Computed values

With rigid-ion Morse (force field), we obtain for MnNi3Ti2O8 in R-3m, #166 a volume of 10.8 Å³/atom. Calculations on ordered Rb0.5K0.5Bi2 in I-4m2, #119 with PET-MAD-S 1.6 (machine-learned potential) (remark: doubtful) yield a volume of 36.4 Å³/atom. With PET-MAD-S 1.6 (machine-learned potential), we obtain for Ta2NbC3 in R32, #155 a volume of 11.6 Å³/atom. With SevenNet-l3i5 (machine-learned potential), we obtain for CoCu3Sn4 in P-3m1, #164 a volume of 18.6 Å³/atom. Calculations on MgCd2Hg2S2Te3 in Cm, #8 with SevenNet-0 (machine-learned potential) yield a volume of 31.6 Å³/atom. With DFT-r2SCAN, we obtain for KPb2 in Fd-3m, #227 (remark: doubtful: the k-mesh, or the interpolation on it, may be too coarse) a volume of 34.9 Å³/atom. Experiment gives KPb2 (P63/mmc) a volume of 34.44 Å³/atom (diffraction). With MS2, we obtain for rock-salt ScN in Fm-3m a volume of 11.4 Å³/atom. As measured, it has a volume of 10.94 Å³/atom (diffraction). Calculations on TaVSe8 in P422 with DFT-PBEsol yield a volume of 21.2 Å³/atom. With PET-MAD-S 1.6 (machine-learned potential), we obtain for GeSi2N4 in Cc, #9 a volume of 10.1 Å³/atom. With MEAM (force field), we obtain for elemental manganese in Fm-3m, #225 a volume of 12.5 Å³/atom. Measurements on Mn (I-43m) find a volume of 12.21 Å³/atom (298 K, diffraction). Calculations on ε-Ti2N in P42/mnm with rVV10 yield a volume of 12.6 Å³/atom. Experimentally, it has a volume of 12.37 Å³/atom (diffraction). With DFT-PBEsol, we obtain for Hg2ZnCdTe4 in I-42m a volume of 32.7 Å³/atom. Calculations on Ag2NbAsO6 in R32, #155 with DFT-r2SCAN yield a volume of 14.5 Å³/atom. With DFT-PBE, we obtain for Na2MnCl4 in Pbam, #55 a volume of 23.2 Å³/atom. In experiments on it, the volume is 22.66 Å³/atom (diffraction). With r²SCAN+rVV10, we obtain for In3Al3As2PBi3 in Cm, #8 a volume of 29.4 Å³/atom. Calculations on V3W in Fm-3m with DFT-PBEsol yield a volume of 13.6 Å³/atom.